Calculations on monoclinic Ga2AlP2As (space group Cm) with DFT (PBEsol) (remark: doubtful) yield a CBM effective mass of 0.35 m_0.

Calculations on tetragonal SrCaW2O8 (space group I-4) with DFT (PBE) yield a CBM effective mass of 3.06 m_0.

With DFT (PBEsol), we obtain for rock-salt BaSe (space group Fm-3m) (at 1.5 GPa) a CBM effective mass of 0.38 m_0.

With DFT (r2SCAN), we obtain for tetragonal B2NP (space group P-4m2) (-1.5% (001) biaxial strain) a CBM effective mass of 0.41 m_0.

Calculations on trigonal ordered Sc0.5Al0.5N (space group P3m1) with DFT-LDA (remark: doubtful) yield a CBM effective mass of 0.79 m_0.

Calculations on rhombohedral GaBAsSb (space group R3m) with DFT (PBE) (remark: doubtful) yield a CBM effective mass of 0.32 m_0.

With DFT-LDA, we obtain for hexagonal LiBaBi (space group P6_3/mmc) a CBM effective mass of 0.30 m_0.

Calculations on NaCl-type CaSe (-3% (001) biaxial strain) with AM05 (remark: doubtful) yield a CBM effective mass of 0.36 m_0.

Calculations on orthorhombic BN (space group Fmm2) (at a pressure of 2 GPa) with DFT (r2SCAN) yield a CBM effective mass of 0.45 m_0.

With DFT (r2SCAN), we obtain for rhombohedral BaCO3 (space group R3m) (under uniaxial strain of +4.5% in the [0001] direction) (remark: doubtful) a CBM effective mass of 0.88 m_0.

With DFT (PBEsol), we obtain for tetragonal Ga2AlPAs2 (space group I-4m2) a CBM effective mass of 0.08 m_0.

Calculations on NaCl-type SrS (+1.2% (001) biaxial strain) with GLLB-SC (remark: doubtful) yield a CBM effective mass of 0.45 m_0.

Calculations on ScYAlN3 (space group P3m1) with DFT (r2SCAN) yield a CBM effective mass of 0.31 m_0.

Calculations on zinc-blende BP (space group F-43m) (+2.25% shear, axes [110] and [001]) with r2SCAN+D4 (remark: doubtful) yield a CBM effective mass of 0.31 m_0. When unstrained BP (zincblende, F-43m) is measured, the electron mass is 0.67 m_e (300 K).

Calculations on rock-salt CsH (space group Fm-3m) with DFT (PBEsol) yield a CBM effective mass of 0.43 m_0.

Calculations on tetragonal AlB2N2P (space group I-4m2) (-2.4% (001) biaxial strain) with DFT (PBE) yield a CBM effective mass of 0.34 m_0.

Calculations on alpha-CaF2 with DFT (PBEsol) yield a CBM effective mass of 0.55 m_0.

Calculations on trigonal YScGaN3 (space group P3m1) (-2.25% (0001) biaxial strain) with mBJ yield a CBM effective mass of 0.44 m_0.

With DFT-LDA, we obtain for zinc-blende AlAs (space group F-43m) a CBM effective mass of 0.31 m_0. As measured, it has an electron mass of 0.71 m_e (low temperature).

Calculations on trigonal Al3P2As (space group P3m1) with DFT (PBE) yield a CBM effective mass of 0.33 m_0.

Calculations on cubic K3AgBr4 (space group Pm-3m) with DFT (r2SCAN) yield a CBM effective mass of 0.32 m_0.

With DFT (PBEsol), we obtain for wurtzite ZnS (space group P6_3mc) (at a pressure of 2.5 GPa) a CBM effective mass of 0.18 m_0. In the lab, ZnS (P63mc) at ambient pressure shows an electron mass of 0.28 m_e (experimental value quoted from Madelung's 1992 compilation).

Calculations on hexagonal LiNbO2 (space group P6_3/mmc) (at a pressure of 8 GPa) with DFT (PBEsol) yield a CBM effective mass of 1.61 m_0.

With LDA (VWN), we obtain for antifluorite Li2Te (under uniaxial strain of +1.2% in the [111] direction) a CBM effective mass of 0.35 m_0.

With DFT (PBEsol), we obtain for wurtzite AlN (space group P6_3mc) (+4.5% (0001) biaxial strain, out-of-plane dimension fixed) a CBM effective mass of 0.26 m_0.

With DFT (PBE), we obtain for T2-MgAl2C2 (space group P-3m1) (under uniaxial strain of +2% in the [11-20] direction) a CBM effective mass of 0.36 m_0.

With DFT (PBE), we obtain for K2NiF4-type Sr2TiO4 (-1% (001) biaxial strain) (remark: doubtful) a CBM effective mass of 0.60 m_0.

With PBE+D3, we obtain for sphalerite-type CdTe a CBM effective mass of 0.06 m_0. Experiment gives CdTe (F-43m) an electron mass of 0.096 m_e (cubic).

Calculations on tetragonal GaAl2BN4 (space group I-42m) (+1.6% (100) biaxial strain) with rVV10 yield a CBM effective mass of 0.42 m_0.

Calculations on rutile GeO2 (space group P42/mnm) with DFT (PBE) yield a CBM effective mass of 0.20 m_0.

With DFT (PBEsol), we obtain for wurtzite Si0.5Ge0.5 (space group P6_3mc) a CBM effective mass of 0.27 m_0.

With DFT (PBEsol), we obtain for rutile SnO2 (space group P4_2/mnm) (+1.5% (001) biaxial strain) a CBM effective mass of 0.18 m_0. In the lab, unstrained SnO2 (P42/mnm) shows an electron mass of 0.3 m_e (density-of-states).